Computed values

Task: estimate the PBE+D3 result for trigonal AuIn in P3m1, #156 (-1% biaxial strain parallel to (0001)).
Answer: calculated band gap 0.00 eV
Experiment gives unstrained AuIn (phase not stated) a band gap of 0 eV (a metal, no gap).

Q: What does DFT-PBEsol give for trigonal CdMg₃S₃Te in P3m1, #156?
A: The calculated band gap is 0.89 eV.

Q: What does DFT-PBE give for orthorhombic NbPF in Cmmm, #65?
A: The calculated band gap is 0.00 eV.

Task: estimate the DFT (r2SCAN) result for monoclinic HfSi₂N₄ in Cc, #9.
Answer: calculated band gap 2.34 eV

Q: What does WC give for zinc-blende SiGe in F4̄3m, #216?
A: The calculated band gap is 0.48 eV.
In experiments on Si0.5Ge0.5 (alloy, amorphous), the optical gap is 1.45 eV (film, hydrogenated a-Si,Ge:H, about 50 at.% Ge, glow discharge, Tauc plot).

Task: estimate the DFT-PBEsol result for monoclinic Si₂GeC in Cm, #8 (external pressure of 8 GPa).
Answer: calculated band gap 0.00 eV

Task: estimate the mBJ result for Cd2HfSnO6 in R3.
Answer: calculated band gap 3.18 eV

Q: What does hybrid DFT (HSE06) give for orthorhombic In₄SbBi₃ in Pmma, #51 (Pmma chemical order, 25% hetero-pairs)?
A: The calculated band gap is 0.00 eV.

Task: estimate the revTPSS result for Ba2Sr2Sn3Si5 in Cm.
Answer: calculated band gap 0.00 eV

Q: What does SCAN give for trigonal InGaN₂ in P3m1, #156?
A: The calculated band gap is 0.60 eV.
Measurements on In0.5Ga0.5N (alloy, wurtzite, P63mc) find a band gap of 1.75 eV (film, 295 K, optical absorption).

Task: estimate the DFT (LDA) result for K2GaBO4 in F-43m (at 2.5 GPa).
Answer: calculated band gap 3.30 eV

Q: What does GW (G₀W₀@LDA) give for cubic aluminum antimonide in F4̄3m, #216?
A: The calculated band gap is 1.57 eV.
In experiments on AlSb (F-43m), the band gap is 1.6 eV (sphalerite, 298 K).